DFT results

[r2SCAN+rVV10] germanium selenide (GeSe) (space group R-3m, No. 166), two-dimensional (2D) nanosheet, layer count 2: EA = 3.90 eV [experimental value: GeSe (Pnma): electron affinity 4.27 eV (ionisation energy less the band gap)]
[r2SCAN+rVV10] La2Ni3Zn5 (space group P-4m2, No. 115), V_Ni^{×} defect (5-fold site), calculated in a cell of 30 atoms: density of electronic states g(E) within roughly 0.4 eV on either side of the Fermi level = 0.628 states/eV per atom